Computed values

CaF6Th in P-6m2, No. 187 / r2SCAN / density 6.20 g cm⁻³ / energy above the convex hull of competing phases 76 meV per atom / crystal binding energy relative to isolated atoms 5.95 eV per atom
Ba2Rh3In in R-3m / r2SCAN / density 8.80 g cm⁻³ / energy above the convex hull of competing phases 7 meV per atom / crystal binding energy relative to isolated atoms 4.14 eV per atom / density of states at the Fermi energy 0.39 per eV per atom
BeIr2Si in Fm-3m, No. 225 / LDA / heat of formation -0.7 eV per atom
Co5FePt2 in P4/mmm, No. 123 / r2SCAN / density 12.51 g cm⁻³ / energy above the convex hull of competing phases 42 meV per atom / crystal binding energy relative to isolated atoms 5.08 eV per atom / density of states at the Fermi energy 0.69 per eV per atom
HLuO in P4/nmm, No. 129 / HSE06 / calculated minimum direct energy gap 4.36 eV / density 8.25 g cm⁻³ / energy above the convex hull of competing phases 132 meV per atom
BiZr in Cmcm, No. 63 / PBE / shear elastic modulus 48 GPa / elastic modulus (E) 122 GPa
LaCuAcO4 in I4mm / r2SCAN+rVV10 / net spin moment 0.0 Bohr magnetons per atom
CuNiO5S in C2/c, No. 15 / r2SCAN / net spin moment 0.0 Bohr magnetons per atom
Ag3NbSe4 in P-43m, No. 215 / HSE06 / calculated band gap Eg 2.2 eV
B2O6Tl2Zr in R-3m, No. 166, temperature: 300 / self-consistent phonons (a learned potential corrected by r2SCAN+rVV10, on DFT's structure as the potential relaxed it when warm) / lowest static mode wavenumber in the superlattice at room temperature from SCPH using an r2SCAN-corrected machine-learned force field 35 cm⁻¹ / static frequency of the softest cell-doubling mode at room temperature (SCPH, r2SCAN-corrected potential) 35 cm⁻¹ / static frequency of the lowest Γ-point optical phonon at room temperature from SCPH with an r2SCAN-corrected potential 55 cm⁻¹ / SCPH anharmonicity parameter σ at room temperature with quantum nuclear motion, using an interatomic potential corrected to the r2SCAN level 0.26 / mean atomic volume at room temperature by SCPH with an r²SCAN-corrected machine-learned force field 14.21 Å³/atom / vibrational free energy F_vib at room temperature (SCPH, r²SCAN-corrected ML potential) 41.6 meV per atom
Cu4TiZn in F-43m, No. 216 / r2SCAN / net spin moment 0.0 Bohr magnetons per atom
P2Re2Ta in Pmm2, No. 25 / PBE / density 13.55 g cm⁻³ / energy above the convex hull of competing phases 285 meV per atom / crystal binding energy relative to isolated atoms 6.43 eV per atom / density of states at the Fermi energy 0.52 per eV per atom
MoOsSi in Pnma, No. 62 / r2SCAN / bulk modulus 263 GPa
MnSe in Pm-3m / PBE / mean atomic volume 17 Å³/atom [experimental value: MnSe (P63mc): volume 24.70 Å³/atom (diffraction)]
Al3F12H6NaO2 in Pmna, No. 53 / r2SCAN+rVV10 / mean atomic volume 10 Å³/atom
Rh2Sc6Y in C2/c, No. 15 / PBE / net spin moment 0.0 Bohr magnetons per atom
CaF6Zr in P2_1/m, No. 11 / r2SCAN / mean atomic volume 12 Å³/atom
BeBr4Cd in P-42c, No. 112 / HSE06 / calculated band gap Eg 4.3 eV
Br6I6La2Sr3 in P6/m, No. 175 / r2SCAN+rVV10 / heat of formation -2.0 eV per atom
BrHSi4 in P2/m, No. 10 / r2SCAN+D4 / density 2.44 g cm⁻³
Ba2O in Ibam, No. 72 / PBE / calculated band gap Eg 0.0 eV
AgFe2OF5 in Imm2 / r2SCAN+U / net spin moment 0.0 Bohr magnetons per atom
Ba2BiInSe5 in Cmc2_1, No. 36 / HSE06 / calculated minimum direct energy gap 2.12 eV
S4SbTl3 in I-43m, No. 217 / r2SCAN+rVV10 / heat of formation -0.4 eV per atom